Calculated properties

formula  symmetry  system  experimental value  functional  remark  result
NaKCs2OI2  Immm  (001) plane strained biaxially by +2.4%  -  B3LYP+SOC  -  calculated bandgap energy 3.03 eV
V2CuO6  P-1  ε = +1% along [001], all other strain components zero  -  HSEsol  -  calculated bandgap energy 3.38 eV
RuNiNb4  P2/m  -  -  SG4  doubtful: the cell and its end members may not have kept one structure  ΔH_mix relative to Nb2Ru (I4/mmm) and Nb2Ni (I4/mmm) 105.6 meV per atom
Y2O3  Pbcn  under an applied pressure of 15 GPa  Y2O3 (Ia-3) at ambient pressure: band gap 5.6 eV (approximate)  GGA-PBEsol  -  calculated E_g^dir 4.378 eV
ordered Cd0.5Hg0.5Te  P-4m2  -  -  GGA-PBEsol  doubtful: two programs disagree under PBEsol  lattice thermal conductivity κ_L along c at 300 K 1.722 W/m-K
Li2MgZn  Fm-3m  -  -  HSE  -  calculated bandgap energy 0.00 eV
Na2GeBr4  Cmmm  at the lattice parameters of Na2SnBr4  -  GGA-PBEsol  without LO-TO splitting  highest phonon wavenumber at q = 0 (without LO–TO splitting) 189 1/cm
PdTeO4  C2/c  -  -  LDA  doubtful: it includes the strain energy of another functional's geometry  ΔE_f -0.79 eV atom⁻¹
chalcopyrite GaAgSe2  I-42d  -  band gap 1.79 eV (single crystal, 80 K, optical absorption edge)  HSE  -  calculated bandgap energy 1.42 eV
Si3C2Ge  I-4m2  +1.5% biaxial strain in the (100) plane  -  HSE  -  volume per atom 13.3 Å3/atom
Pd3Zr  Pm-3m  at the lattice parameters of TiPd3  -  LDA  -  density of electronic states g(E) within roughly 0.2 eV on either side of the Fermi level 0.299 states/eV per atom; average Fermi velocity 3.060 10⁵ m/s
Hf2S  P6_3/mmc  (10-10) plane strained biaxially by -1.2%  -  GGA-PBEsol  -  volume per atom 18.6 Å3/atom
Ni2CoFe3  P4/mmm  -  -  MACE-MPA-0 (machine-learned potential)  -  volume per atom 11.5 Å3/atom
Ga5BN6  P3m1  -  -  r²SCAN  doubtful: two programs disagree under PBEsol  ΔE_f -0.56 eV atom⁻¹
WAs  P4/nmm  -  -  LDA  -  volume per atom 15.2 Å3/atom
MgCaSe2  R-3m  -  -  PBEsol on HSE06 bands+SOC  -  directionally averaged electron mobility at 300 K 66.67 cm² V⁻¹ s⁻¹; electron mobility in the ab plane at 300 K 65.66 cm² V⁻¹ s⁻¹; c-axis component of the electron mobility tensor at 300 K 68.71 cm² V⁻¹ s⁻¹; μ_h (300 K, directional average) 38.74 cm² V⁻¹ s⁻¹; μ_h in the basal plane at 300 K 27.57 cm² V⁻¹ s⁻¹; hole mobility along the c axis at 300 K 61.06 cm² V⁻¹ s⁻¹
MoVNb  P3m1  -  -  r2SCAN+SOC  -  density of electronic states g(E) within roughly 0.2 eV on either side of the Fermi level 1.060 states/eV per atom; average Fermi velocity 4.104 10⁵ m/s
2H-SnS2  -  +0.8% [11-20] uniaxial strain  unstrained SnS2 (hexagonal, P-3m1): band gap 2.3 eV  HSE06+D3(BJ)  -  calculated bandgap energy 2.25 eV
InHf4C2As  P-6m2  -  -  GGA-PBEsol  -  volume per atom 16.4 Å3/atom
LaNiAl4Ge2  R-3m  -  -  r²SCAN  -  length of lattice vector a 4.123 Å; unit-cell parameter c 31.77 Å; crystallographic density D_x 4.801 g/cm^3; mean nearest-neighbour distance 2.539 Å
Sb2S3  P-1  -  Sb2S3 (Pnma): band gap 1.78 eV (298 K, direct)  M06-SX  -  calculated bandgap energy 2.69 eV
ordered AlSn0.5Ge0.5Se1.5S0.5  Cm  -  -  OFR2  -  volume per atom 23.4 Å3/atom
Al5Pt  C2/m  -  -  EAM (force field)  -  volume per atom 15.6 Å3/atom
InS  R-3m  -  InS (Pnnm): smallest direct gap 2.45 eV (single crystal, 290 K, electroreflectance)  HSE06+D3  -  calculated E_g^dir 1.757 eV